First-principles data

ZnAlAsSe in R3m, Sb at the Se position (SbSe), 1 out of 7; HSE06 hybrid DFT (remark: doubtful: a missing or small moment may come from starting with too little spin, or none); computed widest gap near the Fermi level: 2.247 eV; net spin moment of the cell: 0.000 μB; largest spin moment on one atom: 0.000 μB
CaPS3 in P21/c, I substituting for S (site 3 of 3), 1 in 24; HISS; computed widest gap near the Fermi level: 1.634 eV; computed gap between filled and empty levels: 1.611 eV; net spin moment of the cell: 1 μB; largest spin moment on one atom: 0.243 μB
Y$_{2}$SSe$_{2}$ in Cmcm, Te at the S position (TeS), 1 out of 6; DD-RSH-CAM; computed widest gap near the Fermi level: 1.349 eV; computed gap between filled and empty levels: 1.349 eV
Ga$_{6}$P$_{3}$As$_{2}$Sb in Cm, S at the As position (SAs) (site 2 of 2), 1 out of 6; HSE06 hybrid DFT; computed widest gap near the Fermi level: 1.065 eV; computed gap between filled and empty levels: 0.000 eV
AgBC4N4 in P-43m, Cl substituting for C, 6.25% Cl; HSE06 hybrid DFT; computed widest gap near the Fermi level: 1.871 eV; net spin moment of the cell: 1 μB
HP2-SiS$_{2}$ in P2$_{1}$/c, Na at the Si position (NaSi) (site 3 of 3), 1 out of 12; DD-RSH-CAM (remark: doubtful); computed widest gap near the Fermi level: 2.490 eV
ordered BaZr$_{0.5}$Ti$_{0.5}$N$_{2}$ in P4mm, O at the N position (ON) (next to 1 Zr), 1 out of 16; r2SCAN+rVV10 (remark: doubtful); computed widest gap near the Fermi level: 1.137 eV
2H-AgAlO$_{2}$, As at the Al position (AsAl), 12.5% As substitution; HSE06 hybrid DFT; computed widest gap near the Fermi level: 1.103 eV; computed gap between filled and empty levels: 1.103 eV [lab value: undoped AgAlO2 (orthorhombic β, Pna21): band gap 2.95 eV]
PtS2, neutral S vacancy in a sheet, 36-atom cell; vdW-DF-C09; computed widest gap near the Fermi level: 0.966 eV; computed gap between filled and empty levels: 0.966 eV
RbH$_{2}$SeI in Pmma, S at the I position (SI), 1 out of 8; HSE06 hybrid DFT; computed widest gap near the Fermi level: 3.183 eV; net spin moment of the cell: 1 μB; largest spin moment on one atom: 0.132 μB
Sc5GaN6 in C2/m; revPBE0; computed widest gap near the Fermi level: 2.220 eV; computed gap between filled and empty levels: 2.220 eV
chalcopyrite CuAlSe$_{2}$ in I$\bar{4}$2d, Cd at the Cu position (CdCu), 1 out of 10; HSE06 hybrid DFT; computed widest gap near the Fermi level: 2.007 eV; computed gap between filled and empty levels: 0.000 eV [lab value: undoped CuAlSe2 (I-42d): band gap 2.6 eV]
scheelite-type CaMoO$_{4}$ in I4$_{1}$/a; LC-ωPBE; computed widest gap near the Fermi level: 10.77 eV; computed gap between filled and empty levels: 10.77 eV [lab value: band gap 4.76 eV (single crystal, optical absorption edge)]
BaCeN$_{2}$ in P6$_{3}$/mmc, neutral N self-interstitial (N$_{\mathrm{i}}$), 32-atom simulation cell; HSE06 hybrid DFT; computed widest gap near the Fermi level: 0.420 eV; computed gap between filled and empty levels: 0.000 eV; net spin moment of the cell: 1 μB; largest spin moment on one atom: 0.153 μB
InGa3P4 in P-4m2, neutral Ga-on-In antisite, 32-atom cell; HSE06 hybrid DFT; computed widest gap near the Fermi level: 2.151 eV; computed gap between filled and empty levels: 2.151 eV
chalcopyrite ZnSiP$_{2}$, Pt at the Zn position (PtZn), 25% Pt substitution; HSE06 hybrid DFT; computed widest gap near the Fermi level: 1.055 eV; computed gap between filled and empty levels: 0.000 eV; largest spin moment on one atom: 0.000 μB [lab value: undoped ZnSiP2 (chalcopyrite, I-42d): band gap 2.07 eV (pseudodirect)]
USeO$_{5}$ in P2$_{1}$/m, S at the O position (SO) (site 1 of 3), 1 out of 20; mBEEF; computed widest gap near the Fermi level: 1.631 eV; computed gap between filled and empty levels: 1.631 eV
CuGaSi$_{2}$O$_{6}$ in R3, neutral Ga on the Cu site (GaCu), 40-atom simulation cell; MS1; computed widest gap near the Fermi level: 0.934 eV; computed gap between filled and empty levels: 0.787 eV
ordered Ga$_{0.5}$Al$_{0.5}$As$_{0.625}$Sb$_{0.375}$ in P3m1; HSE06 hybrid DFT; computed widest gap near the Fermi level: 0.403 eV; computed gap between filled and empty levels: 0.403 eV
hexagonal GaTe in P63/mmc; PBEsol+D3; computed widest gap near the Fermi level: 0.233 eV; computed gap between filled and empty levels: 0.233 eV [lab value: GaTe (P63/mmc): smallest direct gap 1.45 eV (film, optical transmission)]
TiS$_{2}$I$_{2}$ in C2/m, neutral S vacancy defect (VS) (site 1 of 2), 30-atom simulation cell; DFT-LDA; computed widest gap near the Fermi level: 0.610 eV; computed gap between filled and empty levels: 0.610 eV
alpha-NiMoO$_{4}$, Zr at the Mo position (ZrMo) (site 2 of 2), 1 out of 4; r2SCAN+rVV10 (remark: doubtful); computed widest gap near the Fermi level: 0.498 eV [lab value: undoped NiMoO4 (monoclinic alpha-NiMoO4, C2/m): band gap 2.35 eV (powder, UV-Vis absorption)]
GaAl2Te3 in C2/m, Cd substituting for Al (next to 1 Al and 3 Te), 1 in 12; rVV10; computed widest gap near the Fermi level: 0.730 eV; computed gap between filled and empty levels: 0.000 eV
CuZn$_{3}$InS$_{5}$ in P1, Ga at the Zn position (GaZn) (site 6 of 6), 1 out of 12; HSE06 hybrid DFT; computed widest gap near the Fermi level: 1.926 eV; computed gap between filled and empty levels: 0.000 eV